Simulation summary

When SrTlAlSe4 (space group P4/nbm) is calculated with DFT-r2SCAN, the cell volume per atom is 29.8 Å³ per atom.
When ordered Cu2Zn0.5Hg0.5SnSe3Te (space group Cm) (ε_[010] = +1.5%, uniaxial) is calculated with optPBE-vdW, the cell volume per atom is 26.8 Å³ per atom.
We ran DFT-r2SCAN on Sc5RhAg4 (space group P4/mmm) (same cell size and shape as Sc5RhZn4) and found that its mean nearest-neighbour (NN) spacing is 2.852 Å and its avg. NN distance at the Ag site (8 neighbors) is 2.887 Å.
We ran PET-OMAD-S (machine-learned potential) on Ba3In2O6 (space group I4/mmm) (ε_[100] = +0.75%, uniaxial) and found that its cell volume per atom is 17.2 Å³ per atom. Experiment gives unstrained Ba3In2O6 (I4/mmm) a volume of 17.29 Å³/atom (diffraction).
When HCl (space group Fm-3m) (at 1.5 GPa) is calculated with rev-vdW-DF2, the N(E) within ~0.2 eV of E_F is 0.326 states/eV per atom and the average electron speed at the Fermi level is 3.105 10⁵ m/s.
When wurtzite BP (shear strain of +2.25% between the [1-100] and [11-20] directions) is calculated with DFT (LDA), the directionally averaged hole effective mass (harmonic mean) is 0.372 mₑ, the E_strain is 3.234 meV atom⁻¹ and the shearing stress (τ) is 4.060 GPa.
When Nb3Pt5 (space group P4/mmm) is calculated with PET-OMat-S (machine-learned potential), the bulk modulus B is 216 GPa.
When ordered MgSe0.125Te0.875 (space group Fmm2) is calculated with DFT-PBEsol (remark: doubtful), the directionally averaged hole effective mass (harmonic mean) is 0.740 mₑ.
We ran DFT-HSE06 on TiRhCuSn (space group F-43m) and found that its computed min. direct gap is 1.534 eV.
When ordered TaSb0.5As0.25P0.25 (space group P-3m1) (same cell size and shape as Hf4Sb2AsP) is calculated with DFT-PBEsol, the C33 is 132.9 GPa, the C44 is 58.44 GPa, the isotropic Poisson ratio (VRH) is 0.343, the v_L (polycrystal) is 3.704 km/s, the transverse elastic wave velocity in the polycrystal is 1.809 km/s and the Debye temperature from elastic constants is 220.9 K.
When ordered LaNiSn0.5Si0.5As (space group P4mm) is calculated with r2SCAN-L, the enthalpy of formation is -0.87 eV per atom.
When Zn3InAlSe6 (space group R3) is calculated with DFT-PBEsol (remark: doubtful), the static k value is 10.5.
When HfPd9Ga2 (space group P4/mmm) is calculated with DFT-PBEsol, the N(E) within ~0.4 eV of E_F is 0.604 states/eV per atom, the G_Hill is 66.82 GPa, the Hill-averaged Young's modulus is 179.5 GPa, the C11 is 247.0 GPa, the C12 is 159.6 GPa and the C13 is 166.4 GPa.
When LaAuO2 (space group Pnnm) is calculated with DFT-PBEsol, the cell volume per atom is 16.6 Å³ per atom.
When MgHg2Be2S5 (space group I-4m2) is calculated with DFT-HSE06, the mass density is 4.985 g/cm3, the mean nearest-neighbour (NN) spacing is 2.316 Å, the unit-cell parameter a is 3.770 Å, the c-axis lattice parameter is 28.31 Å and the average distance from the S site to its first coordination shell is 2.325 Å.
When BaAgNiAl5 (space group C2/m) (ε_[010] = +1.5%, uniaxial) is calculated with DFT-PBEsol, the cell volume per atom is 19.3 Å³ per atom.
When TiNi5 (space group F-43m) is calculated with AM05 (remark: doubtful: it includes the strain energy of another functional's geometry), the enthalpy of formation is -0.24 eV per atom.
We ran DFT (LDA) on Na2O (space group Fd-3m) (under biaxial strain of -1% in the (111) plane) and found that its E_strain is 0.518 meV atom⁻¹ and its half-trace of the in-plane stress tensor (compression negative) is -0.211 GPa.
We ran DFT-HSE06 on NaCuHgSiS4 (space group I-4) and found that its cell volume per atom is 21.7 Å³ per atom.
When Cr2Ti3O8 (space group C2/m) is calculated with DFT-PBEsol, the enthalpy of formation is -2.61 eV per atom.
When Ba2BiTaO6 (space group C2/m) (-0.75% uniaxial strain along [001]) is calculated with DFT-r2SCAN, the median energy of optical transitions is 7.111 eV, the E_strain is 0.515 meV atom⁻¹ and the σ_uniaxial (tensile > 0) is -1.281 GPa.
When Cd2CoPtN (space group P4/mmm) is calculated with HSEsol, the bulk modulus B is 147 GPa.
When MgCd3Zn2Te6 (space group P3m1) is calculated with DFT-PBEsol (remark: doubtful), the direction-averaged optical dielectric constant is 8.253 and the direction-averaged n(0) is 2.873.
We ran DFT-PBEsol on SrCd2P2 (space group P-3m1) and found that its cell volume per atom is 23.2 Å³ per atom.